First-principles data

Compound & Space group & System & Method & Remark & Cell volume per atom [Å³/atom] & experimental value \\
\hline
Cr3Ir & Pm-3n & - & r²SCAN & - & 12.2 & volume 12.71 Å³/atom (diffraction) \\
fcc Ar & Fm$\bar{3}$m & (111) plane strained biaxially by +0.8% & r2SCAN+D3(BJ) & - & 37.6 & - \\
K$_2$Cs$_4$SbP & P$\bar{6}$m2 & -1% uniaxial strain parallel to [0001] & PBEsol & - & 44.1 & - \\
Sn$_3$PdRh$_2$La$_2$ & Amm2 & - & PET-MAD-S 1.6 (machine-learned potential) & - & 23.4 & - \\
Sn$_2$Zn$_2$Sr & P2$_1$/m & - & OFR2 & - & 23.6 & - \\
TiZr2C2 & Immm & +3% biaxial strain in the (001) plane & HSE06 & - & 14.9 & - \\
InB$_3$NP$_3$ & Pm & - & SOGGA & - & 12.9 & - \\
CaCrF5 & Immm & - & PBEsol & doubtful: it relaxed to a cell whose proportions differ from the given one's by over 8% & 14.3 & CaCrF5 (C2/c): volume 14.11 Å³/atom (diffraction) \\
Pd2AsTe & P-6m2 & - & HSE06 & - & 19.3 & - \\
Yb$_3$K$_2$RbS$_6$ & C2/m & - & PBEsol & - & 25.0 & - \\
SnGe3S4 & Pmmm & - & PBEsol & - & 20.2 & - \\
Sn$_4$SO$_7$ & R3 & - & HSE06 & - & 12.0 & - \\